Computed values

DFT (PBEsol) run on Cd4S2TeSe in I-4 finished: longitudinal speed of sound in a polycrystal = 3.727 km/s, transverse speed of sound in a polycrystal = 1.719 km/s, elastic Debye temperature = 190.4 K
DFT (LDA) run on CoNbGe2 in P4/nmm, (100) surface, 9.2 Å film (remark: doubtful: it includes the strain energy of another functional's geometry) finished: surface energy = 2.1 J/m2
HSEsol run on monoclinic HfZn3Al2Ga in C2/m, no. 12 finished: transverse speed of sound in a polycrystal = 2.946 km/s, elastic Debye temperature = 372.9 K
r2SCAN+rVV10 run on monoclinic ScInTe3 in Cc, no. 9, Y_Sc, site fraction 1/6 finished: lattice constant a = 4.304 Å, lattice constant b = 21.94 Å, lattice constant c = 7.097 Å, mean distance from the doped site to its 6 nearest neighbours = 3.069 Å, change in volume per atom = 1.501 %
DFT (LDA) run on Ca2PtPdSn4 in Amm2, neutral Pt vacancy, 32-atom cell, from the pure elements (remark: doubtful: it includes the strain energy of another functional's geometry) finished: defect formation energy = 2.0 eV
DFT (LDA) run on orthorhombic FeCo4Si3 in Cmmm, no. 65 (remark: doubtful: the cell and its end members may not have kept one structure) finished: energy of mixing from Fe5Si3 and Co5Si3 in the Cmmm structure = 18.41 meV/atom
PBE0-1/3 run on cubic Hf3N4 in I-43d, Ni substituting for Hf, 1 in 12 (remark: doubtful: the moment doesn't fit the electron count, so bands are partly filled on this k-mesh) finished: calculated widest gap near the Fermi level = 0.785 eV, calculated gap between filled and empty levels = 0.000 eV, net spin moment of the cell = 0.750 μB, largest spin moment on one atom = 1.543 μB; vs experimental value: undoped Hf3N4 (I-43d): band gap = 2.05 eV (soft X-ray absorption and emission spectroscopy)
hybrid DFT (HSE06) run on hexagonal ZrCuSn(11-20) surface in P-6m2, no. 187, 6.6 Å slab finished: density of states within about 0.2 eV of the Fermi level = 0.496 states/eV per atom
hybrid DFT (HSE06) run on tetragonal K2AgCuF6 in I4/mmm, no. 139, neutral V_F, pure-element reservoirs, 30-atom supercell (remark: doubtful: it includes the strain energy of another functional's geometry) finished: defect formation energy = 1.5 eV
HISS run on rhombohedral NiAgCu2 in R3m, no. 160 finished: density of states within about 0.2 eV of the Fermi level = 0.229 states/eV per atom, spin polarisation near the Fermi level = -10.75 %
hybrid DFT (HSE06) run on tetragonal KHI2(100) surface in I4/mcm, no. 140, 3.9 Å slab finished: surface energy = 0.1 J/m2
DFT (LDA) run on tetragonal NbNiSi(100) surface in P4/nmm, no. 129, 8.8 Å slab finished: density of states within about 0.2 eV of the Fermi level = 0.949 states/eV per atom
PBEsol+D3 run on rhombohedral InGa4Al2As7 in R3m, no. 160, neutral Al_As (site 5 of 7), pure-element reservoirs, 42-atom supercell (remark: doubtful: it includes the strain energy of another functional's geometry) finished: defect formation energy = 2.5 eV
DFT (PBEsol) run on NpH3 in P-3m1, La substituting for Np, 1 in 12 finished: lattice constant a = 3.650 Å, lattice constant c = 6.521 Å, mean distance from the doped site to its 11 nearest neighbours = 2.373 Å, change in volume per atom = 2.473 %
DFT (PBEsol) run on tetragonal Ti5MnRh4 in P4/mmm, no. 123 (remark: without LO-TO splitting) finished: top optical phonon = 345 cm-1
DFT (PBEsol) run on cubic AuZnGe(110) surface in F-43m, no. 216, 6.4 Å slab finished: density of states within about 0.2 eV of the Fermi level = 0.325 states/eV per atom
hybrid DFT (HSE06) run on wurtzite MgSe in P63mc, Ir substituting for Mg, 1 in 36 finished: calculated widest gap near the Fermi level = 2.176 eV, calculated gap between filled and empty levels = 2.176 eV, net spin moment of the cell = 3 μB, largest spin moment on one atom = 1.923 μB; vs experimental value: undoped MgSe (zincblende, F-43m): band gap = 4.0 eV
DFT (PBEsol) run on tetragonal ordered Hf2.5Zr0.5Co2(110) surface in P4/mmm, no. 123, 4.4 Å slab finished: net moment = 0.0 μB/atom
EAM (force field) run on trigonal Pt2Pd7 in P-31m, no. 162 finished: volume = 15 Å³/atom
DFT (r2SCAN) run on orthorhombic Sr2Rh4NiSb3 in C222, no. 21 finished: density of states within about 0.4 eV of the Fermi level = 0.707 states/eV per atom, spin polarisation near the Fermi level = -14.18 %, largest spin moment on one atom = 0.800 μB
mBEEF run on rhombohedral ordered In0.375Al0.625P in R3m, no. 160, S_P (site 1 of 8), site fraction 1/24 (remark: doubtful: it includes the strain energy of another functional's geometry) finished: substitution energy = 0.6 eV
DFT (PBEsol) run on rhombohedral Mn2ZnC(11-20) surface in R3m, no. 160, 4.2 Å slab finished: density of states within about 0.2 eV of the Fermi level = 0.668 states/eV per atom, spin polarisation near the Fermi level = -12.61 %, largest spin moment on one atom = 2.466 μB
DSH run on trigonal Bi3SbSi6S18 in P3, no. 143 finished: calculated band gap = 3.2 eV
WC run on Cu4Zn3 in I4/mmm, Mg substituting for Zn (next to 6 Cu and 8 Zn), 1 in 15 (remark: doubtful: it includes the strain energy of another functional's geometry) finished: substitution energy = 0.2 eV